InCuPt₂ (I4/mmm) by TPSS -> D(E) averaged from about 0.4 eV below to about 0.4 eV above EF 0.286 states/eV per atom
Sn₂NiCdN₄ (P222₁), 2:2 superlattice by DFT-PBEsol -> D(E) averaged from about 0.4 eV below to about 0.4 eV above EF 0.385 states/eV per atom, spin polarization ratio near the Fermi energy -31.24 %, max. atomic spin moment ms 1.285 μ_B
CsKGa2Pb2 (P4mm) by DFT-PBEsol -> formation energy from the elements -0.1 eV/atom
SrCaAu2Zn2 (Pmc21), 1 + 1 superlattice by DFT (r2SCAN) -> mean separation ⟨d⟩ between calcium and its 16 closest neighbors 3.397 angstrom
CuBS2 (I-42d) by DFT (LDA) -> cell volume per atom 13 Å³ per atom
Ti₃Ta₃Ge₂ (R32), 1:1 superlattice by PET-MAD-S 1.6 (machine-learned potential) -> bulk modulus B 134 GPa
InScO₃ (R3c) by MACE-MPA-0 (machine-learned potential) -> Voigt–Reuss–Hill shear modulus 71.38 GPa, E_Hill 186.7 GPa, C11 274.4 GPa, C12 134.2 GPa, C13 103.9 GPa, C33 234.2 GPa
MnIr2Co (P4/mmm) by HISS -> net magnetization 1.3 μB per atom
zinc metastannate (ZnSnO₃), 2D sheet, 2L, θ = 0°, O aligned over a deeper O atom by rev-vdW-DF2 -> theoretical bandgap 0.0 eV
B1 manganese monoxide by SevenNet-0 (machine-learned potential) (remark: not the ground state) -> cell volume per atom 11 Å³ per atom; vs measured: volume = 10.99 Å³/atom (diffraction)
KLuF₄ (P4/mmm) by DFT (LDA) -> cell volume per atom 14 Å³ per atom
InAu (P6₃/mmc) by hybrid DFT (HSE06) -> D(E) averaged from about 0.4 eV below to about 0.4 eV above EF 0.371 states/eV per atom
GaAg₃Ca₂ (R3̄m) by OFR2 (remark: doubtful: it includes the strain energy of another functional's geometry) -> formation energy from the elements -0.3 eV/atom
Zr8Rh2FeNi (P422), 1 + 1 superlattice by DFT (LDA) -> D(E) averaged from about 0.4 eV below to about 0.4 eV above EF 1.264 states/eV per atom
CdPbAsP (I212121), 1 + 1 superlattice by DFT-PBEsol -> theoretical bandgap 0.0 eV
CuScS2 (I-42d) by DFT (r2SCAN) -> strong-absorption edge at α = 10 × 10⁴ cm⁻¹ 2.123 eV, spectral reflectance at 589 nm 34.32 %, refractive index at 589 nm 3.779, imaginary refractive index (589 nm) 0.421, refractive index at 193 nm 1.985, imaginary refractive index (193 nm) 1.389